In the lab, AlPt (P213) shows a band gap of 0 eV (a metal, no gap). B20 AlPt was studied in WC, where its computed band gap equals 0.00 eV.
CuZr (Pm-3m) was studied in PBE, where its volume equals 17.5 Å3/atom.
As measured, Ni (Fm-3m) at ambient pressure has a density of 8.9 g/cm³ (fibre). As measured, Ni (α, hcp, P63/mmc) at ambient pressure has a = 2.495, c = 4.088 Å (298 K). Within PBEsol, hcp Ni (P63/mmc) (at 4.5 GPa) is found to have a unit-cell edge length a of 2.431 angstrom, a c of 3.988 angstrom, a volumetric mass density of 9.547 g/cc, a nearest-neighbor distance averaged over all atoms of 2.431 angstrom and a shortest Ni–X distance (X any atom) of 2.431 angstrom.
Experiment gives unstrained Pd4Se (P-421c) a density of 10.74 g/cm³ (pycnometry). Experiment gives unstrained Pd4Se (tetragonal, P-421c) a = 5.232, c = 5.647 Å. Within r2SCAN, Pd4Se (P-421c) (+1.5% uniaxial strain along [001]) is found to have a unit-cell edge length a of 5.246 angstrom, a c of 5.782 angstrom, a volumetric mass density of 10.53 g/cc, a nearest-neighbor distance averaged over all atoms of 2.465 angstrom, a shortest center-to-vertex distance in the Pd coordination polyhedron of 2.465 angstrom and a maximum distance from Pd to its first-shell neighbors of 3.112 angstrom.
Within r2SCAN+rVV10, IrPt2Ni5Si8 (Pm) is found to have a volume of 12.9 Å3/atom.
SnPb₄Te₅ (C2/m, #12) was studied in MACE-MPA-0 (machine-learned potential), where its incompressibility equals 38 GPa.
LuCdAlC2 (P-4m2) was studied in PBEsol (remark: doubtful: it includes the strain energy of another functional's geometry), where its E_form equals 0.45 eV per atom.
PbCu₂P₂Cl₂ (Fmm2, #42) was studied in PBE+D3(BJ), where its volumetric mass density equals 5.029 g/cc, its nearest-neighbor distance averaged over all atoms equals 2.326 angstrom, its unit-cell edge length a equals 6.680 angstrom, its b equals 6.760 angstrom, its c equals 13.66 angstrom and its average nearest-neighbor distance at the 4-coordinate Pb site equals 2.810 angstrom.
Sn₃S₅Se (P3m1, #156) was studied in PBE0@PBE, where its computed lowest direct band-gap energy E_dir equals 2.661 eV.
ordered In₀.₅Ga₀.₅As (P3m1, #156) was studied in PET-OMAD-S (machine-learned potential), where its volume equals 25.5 Å3/atom.
ordered W₀.₇₅Mo₀.₂₅O₃ (Amm2, #38) was studied in PBEsol, where its volume equals 13.9 Å3/atom.
Within PET-OMat-S (machine-learned potential), Ni₅Fe₃ (Pmm2, #25) is found to have an E_form of -0.03 eV per atom.
Within PBE+D3(BJ), ordered W₀.₇₅Mo₀.₂₅Te₂ (Pm, #6) (sheared by +1.12% between the [001] and [100] axes) is found to have a nearest-neighbor distance averaged over all atoms of 2.736 angstrom, a shortest center-to-vertex distance in the Te coordination polyhedron of 2.699 angstrom and a maximum distance from Te to its first-shell neighbors of 2.810 angstrom.
SnBiSbS4 (R3m) was studied in rVV10, where its computed band gap equals 0.44 eV.
Within PBEsol, chalcopyrite SnMgAs₂ (I4̄2d, #122) is found to have an average electron effective mass of 0.05 mₑ.
AuRuGe₂ (Pmn2₁, #31) was studied in PBEsol, where its E_form equals -0.12 eV per atom.